{"formula": "Rb₂TaCl₆", "sg": "#225", "experiment": "a = 10.069 Å (cubic K2PtCl6-type, 300 K, powder XRD)", "xc": "r²SCAN", "ρ_calc [g/cc]": 3.684, "⟨dNN⟩ [angstrom]": 2.663, "unit-cell edge length a [angstrom]": 10.06, "average Ta-site bond length (6 nearest neighbors) [angstrom]": 2.407}
{"formula": "barium arsenide (Ba₃As₂)", "sg": "#164", "xc": "LDA", "mean atomic volume [Å³ per atom]": 36}
{"formula": "Al₄SbN₃", "sg": "#4", "xc": "HSE06", "remark": "without LO-TO splitting", "top zone-centre optical mode [cm^-1]": 921}
{"formula": "aluminum antimonide (AlSb)", "sg": "#194", "case": "ε_biax = +1% in the (0001) plane", "xc": "LDA", "DOS near EF (about ±0.2 eV) [states/eV per atom]": 0.377, "average vF [10⁵ m/s]": 8.010, "mean biaxial stress (tension positive) [GPa]": 0.573}
{"formula": "ordered Ta₀.₅Nb₀.₅Bi", "sg": "#25", "case": "ε_biax = +1% in the (010) plane", "xc": "HISS", "mean atomic volume [Å³ per atom]": 22}
{"formula": "Mg₂ZnC₃N₆", "sg": "#12", "xc": "LDA", "remark": "doubtful: it includes the strain energy of another functional's geometry", "alloy formation enthalpy from the R3̄m parent compounds MgCN₂ and ZnCN₂ [meV atom⁻¹]": 1.735}
{"formula": "CrB-type vanadium monoboride", "sg": "#63", "case": "uniaxial strain ε = -2.4% along [010]", "experiment": "unstrained VB (Cmcm): band gap 0 eV (metallic, no gap)", "xc": "HSE06", "calculated electronic band gap [eV]": 0.0}
{"formula": "ScTi2PtN", "sg": "I4/mcm", "xc": "SevenNet-0 (machine-learned potential)", "E_form [eV/atom]": -1.2}
{"formula": "NbRu7", "sg": "Cmm2", "xc": "rMS-RPBEl", "DOS near EF (about ±0.2 eV) [states/eV per atom]": 0.857}
{"formula": "Cd4Mg2STe5", "sg": "P3m1", "xc": "HSE06", "electron effective mass m* [m0]": 0.14}
{"formula": "Co₃Ge", "sg": "#221", "xc": "PBEsol", "calculated electronic band gap [eV]": 0.0}
{"formula": "Li₂BaGeO₄", "sg": "#121", "xc": "r²SCAN", "E_form [eV/atom]": -2.4}
{"formula": "gray antimony (Sb)", "case": "ε_biax = -1.5% in the (101̄0) plane", "xc": "WC", "DOS near EF (about ±0.2 eV) [states/eV per atom]": 0.069}
{"formula": "La₂Rh₃Ge", "sg": "#166", "case": "ε_biax = -3% in the (0001) plane", "xc": "optB88-vdW", "DOS near EF (about ±0.2 eV) [states/eV per atom]": 0.566}
{"formula": "Ga3Al2N4P", "sg": "R3m", "case": "+1% biaxial strain in the (10-10) plane", "xc": "PBEsol", "mean atomic volume [Å³ per atom]": 13}
{"formula": "Mo₂RhAl₉", "sg": "#149", "xc": "r²SCAN", "ρ_calc [g/cc]": 4.992, "⟨dNN⟩ [angstrom]": 2.696, "unit-cell edge length a [angstrom]": 4.848, "unit-cell edge length c [angstrom]": 8.785, "average Rh-site bond length (12 nearest neighbors) [angstrom]": 2.732}
{"formula": "PbHgSe₂", "sg": "#160", "xc": "B1WC", "calculated smallest direct gap [eV]": 1.436}
{"formula": "CuZn₅", "sg": "#155", "xc": "HISS", "mean atomic volume [Å³ per atom]": 14}
{"formula": "ordered Sc₀.₆In₀.₄N", "sg": "#139", "xc": "r²SCAN", "electron effective mass m* [m0]": 0.34}
{"formula": "TiPt5P", "sg": "P4/mmm", "xc": "r²SCAN", "E_form [eV/atom]": -0.7}
{"formula": "MnRu", "sg": "#51", "xc": "OFR2", "DOS near EF (about ±0.4 eV) [states/eV per atom]": 1.088}
{"formula": "Pd₂RhAl", "sg": "#123", "xc": "HSE06", "Debye temperature from elastic constants [K]": 349.2}
{"formula": "RbSc2Br7", "sg": "Cmmm", "xc": "r²SCAN", "electron effective mass m* [m0]": 1.16}
{"formula": "delafossite silver aluminate", "sg": "#166", "case": "at a pressure of 6 GPa", "experiment": "AgAlO2 (3-layer polytype, R-3m) at ambient pressure: a = 2.89, c = 18.27 Å (powder)", "xc": "r²SCAN", "unit-cell edge length a [angstrom]": 2.844, "unit-cell edge length c [angstrom]": 18.24, "ρ_calc [g/cc]": 6.505, "⟨dNN⟩ [angstrom]": 1.946, "shortest Al–X distance (X in the first shell) [angstrom]": 1.898, "maximum distance from Al to its first-shell neighbors [angstrom]": 1.898}